Computed values

According to DFT-PBE, the Nb-Ru-Co-Al compound NbRuCoAl (P4mm) (under uniaxial strain of +1% in the [001] direction) has an atomic volume of 14.1 Å³ per atom.
According to SevenNet-0 (machine-learned potential), scheelite-type AgTcO4 (I41/a) has an atomic volume of 14.6 Å³ per atom. In the lab, it shows a volume of 13.84 Å³/atom (100 K, diffraction).
At the PET-OMat-S (machine-learned potential) level, ordered Hf$_{0.25}$Zr$_{0.75}$O$_2$ (I$\bar{4}$2m) (-0.75% biaxial strain parallel to (110)) shows an atomic volume of 11.4 Å³ per atom.
At the DFT-r2SCAN level, GaAlAsBi (I2$_1$2$_1$2$_1$) (+2% biaxial strain parallel to (001)) shows an atomic volume of 27.6 Å³ per atom.